Calculated properties

cubic UB3C3 (space group #223) was studied in the Hubbard-I limit (on PBEsol, with multiplets scaled as the lanthanides' are), where its f-ion oxidation state (Hubbard-I) equals 3 and its valence-band-to-f charge-transfer energy in the Hubbard-I approximation equals 3.8 eV.
rhombohedral Gd2Ir3Ga (space group #166) was studied in the Hubbard-I limit (on PBEsol, with multiplets scaled to measurement), where its f-ion oxidation state (Hubbard-I) equals 3 and its valence-band-to-f charge-transfer energy in the Hubbard-I approximation equals 5.0 eV.
monoclinic EuAlSiN3 (space group #4) was studied in the Hubbard-I limit (on PBEsol, with multiplets scaled to measurement), where its f-ion oxidation state (Hubbard-I) equals 2.